Na₂AuBi intermetallic (No. 194); HSE06; computed VBM–CBM gap: 0.00 eV
K2Ni3S4 (Fddd); r2SCAN; volume per atom: 20.8 Å³ per atom [experimental value: volume 20.80 Å³/atom (diffraction)]
yttrium aluminum carbide Y₃AlC₃ (No. 51); r²SCAN+rVV10; volume per atom: 17.8 Å³ per atom
YPS (No. 62); r²SCAN, of the electrons alone, at long wavelengths; index of refraction: 3.280; birefringence magnitude: 0.428
La4Zn3Sb8 (P-4m2); r²SCAN+rVV10; volume per atom: 27.3 Å³ per atom
lithium silver carbide LiAgC₂ (No. 187); r²SCAN+D4; volume per atom: 16.1 Å³ per atom
tin tungstate (No. 9); r2SCAN; ρ: 7.36 g/cm^3; energy relative to competing phases: 5 meV per atom; atomisation energy per atom: 5.78 eV/atom
Zr₂CSe MAX phase (No. 194); PBEsol; enthalpy of formation: -1.32 eV/atom